DFT results

We ran DFT (r2SCAN) on SrCu2Si (P63/mmc) and found that its atomic volume is 20 Å³/atom. When monoclinic Co₃NiAs₈ (Cm, monoclinic) is calculated with DFT (r2SCAN), the atomic volume is 16 Å³/atom. In the lab, MnGeO3 (Pbca) shows a volume of 12.20 Å³/atom (diffraction). We ran r2SCAN+U on orthopyroxene MnGeO₃ and found that its atomic volume is 12 Å³/atom. We ran r2SCAN+rVV10 on orthorhombic RaNbO₃ (Cmcm, orthorhombic) and found that its atomic volume is 14 Å³/atom.